Calculated properties

Compound  Space group  Case  Method  Remark  Result  experimental value
trigonal SnSeTe  P3m1, #156  -  optB88-vdW  doubtful  density of electronic states g(E) within roughly 0.2 eV on either side of the Fermi level 0.467 states/eV per atom  -
trigonal Ge₆Si₅C  P3m1, #156  (112̄0)-plane biaxial strain: -2.4%  PBEsol  -  lattice strain perpendicular to the (112̄0) planes 1.528 %  -
Zn3GeO4  Cm  -  LDA  doubtful: the gap is so narrow that the bands may be inverted  effective mass of electrons 0.16 mₑ  -
rhombohedral NbV₂MoO₆  R3, #146  -  PBE  doubtful  magnetization M 0.27 Bohr magnetons per atom  -
gray tin (Sn)  -  -  GFN1-xTB (tight binding)  -  G_Hill 17.86 GPa; E_Hill 48.66 GPa; elastic tensor component C11 74.51 GPa; elastic tensor component C12 50.90 GPa; elastic tensor component C44 23.57 GPa; isotropic Poisson ratio (VRH) 0.362  C11 = 69 GPa (cubic, single crystal), C12 = 29.3 GPa (semiconducting form), C44 = 36.2 GPa (semiconducting form); Sn (I41/amd): shear modulus = 18.4 GPa (cast); Sn (beta (white tin), I41/amd): Poisson's ratio = 0.33; Sn (β (tetragonal), I41/amd): Young's modulus = 44 GPa
orthorhombic Co₃Pd₃In₂Sn₂  Pmm2, #25  with the lattice vectors of Co₃Pd₃In₂Bi₂  r2SCAN  -  computed band-gap energy 0.00 eV  -
tetragonal SrCaCo₂O₄  I4/mmm, #139  -  rigid-ion Morse (force field)  doubtful: it relaxed to a cell whose proportions differ from the given one's by over 8%  volume 13.1 Å^3/atom  -
orthorhombic Ba₂SrTi₃O₉  Cmm2, #35  (010)-plane biaxial strain: -3.6%  PBEsol  -  longest O–neighbour distance in the first coordination sphere 1.975 Å; lattice strain perpendicular to the (010) planes 2.258 %  -
trigonal SnHfMoSe₆  P3m1, #156  -  PBE  -  density of electronic states g(E) within roughly 0.2 eV on either side of the Fermi level 0.247 states/eV per atom  -
orthorhombic NbSi₄C₅  Imm2, #44  pressure: 4 GPa  CHGNet 0.3.0 (machine-learned potential)  -  volume 10.8 Å^3/atom  -
monoclinic HfPtS₄  P2/m, #10  -  PBE+D3(BJ)  -  average distance from the Hf site to its 6 nearest neighbors 2.537 Å  -
PtPdNi2Si4  Pm  -1.6% biaxial strain in the (001) plane  LDA  -  density of electronic states g(E) within roughly 0.2 eV on either side of the Fermi level 0.264 states/eV per atom; strain energy 6.605 meV atom⁻¹; half-trace of the in-plane stress tensor (compression negative) -5.113 GPa  -
orthorhombic NiCu₇  Cmmm, #65  -  PBE  -  E_form 0.01 eV per atom  -
monoclinic CoFe  P2₁/m, #11  -  RPBE  -  density of electronic states g(E) within roughly 0.2 eV on either side of the Fermi level 0.819 states/eV per atom; average band velocity magnitude at EF 3.426 10⁵ m/s; near-EF spin polarization -64.90 %; maximum spin magnetic moment on a single atom 2.733 μ_B  CoFe (ordered CsCl type, Pm-3m): ordered moment = 3.05 μB (for Fe, approximate)
monoclinic Fe₃CoB₄  Pm, #6  -  SevenNet-l3i5 (machine-learned potential)  without LO-TO splitting  highest phonon wavenumber at q = 0 (without LO–TO splitting) 628 cm⁻¹  -
hexagonal Eu₂NiGa₃  P6₃/mmc, #194  -  PBE+U  -  length of lattice vector a 5.793 Å; unit cell dimension c 8.560 Å  -
monoclinic InGaAl₂O₆  Cm, #8  -  PBEsol  -  E_form -2.29 eV per atom  -
GaIn3PSb2As  Pm  -  r2SCAN+D3(BJ)-ATM  -  E_form -0.27 eV per atom  -
tetragonal PbSnO₃  P4mm, #99  with the lattice vectors of PbTiO₃  HSE06  -  computed minimum vertical band gap 4.007 eV  unstrained PbSnO3 (Fd-3m): band gap = 2.8 eV (powder, UV-vis diffuse reflectance)
rhombohedral Ti₄Pt₃NiGe₄  R3m, #160  -  SCAN  -  E_form -1.08 eV per atom  -
orthorhombic RuTa₂NbO₈  Cmmm, #65  -  PBEsol  -  volume 11.4 Å^3/atom  -
WTiMo2Te8  Cm  +1.5% biaxial strain in the (100) plane  rev-vdW-DF2  -  volume 26.0 Å^3/atom  -
defect chalcopyrite ZnIn₂Se₄  -  +2.25% biaxial strain in (001), no Poisson relaxation  PBEsol  -  lowest optical phonon frequency at Γ (imaginary shown as negative) 65.59 cm⁻¹  -
rock-salt YAs  -  pressure: 4.5 GPa  PBEsol  -  volume 22.6 Å^3/atom  YAs (Fm-3m) at ambient pressure: volume = 24.21 Å³/atom (diffraction)
tetragonal MnO  I4̄m2, #119  (001)-plane biaxial strain: -0.75%  PBE+U  -  magnetization M 0.00 Bohr magnetons per atom  -
ScVMo2  P2/m  -  SevenNet-l3i5 (machine-learned potential)  -  volume 16.2 Å^3/atom  -
SnGeS2  R-3m  -  MACE-MPA-0 (machine-learned potential)  -  elastic tensor component C44 41.22 GPa; isotropic Poisson ratio (VRH) 0.325; polycrystalline longitudinal sound velocity 4.602 km/s; transverse elastic wave velocity in the polycrystal 2.345 km/s; θD^el 276.8 K  -
monoclinic TiV₂NbO₈  C2/m, #12  -  PET-OMat-S (machine-learned potential)  without LO-TO splitting  highest phonon wavenumber at q = 0 (without LO–TO splitting) 713 cm⁻¹  -
ThFe2  Fd-3m  at 12 GPa  r2SCAN  -  magnetization M 1.15 Bohr magnetons per atom  -
orthorhombic VNbO₄  Cmmm, #65  (010)-plane biaxial strain: +3%  PBEsol  -  magnetization M 0.32 Bohr magnetons per atom  -
rhombohedral Nb₂CN  R3̄m, #166  -  AM05  -  density of electronic states g(E) within roughly 0.2 eV on either side of the Fermi level 0.310 states/eV per atom; average band velocity magnitude at EF 7.250 10⁵ m/s  -
CsBiO3  Pm-3m  -  LDA  -  volume 16.3 Å^3/atom  -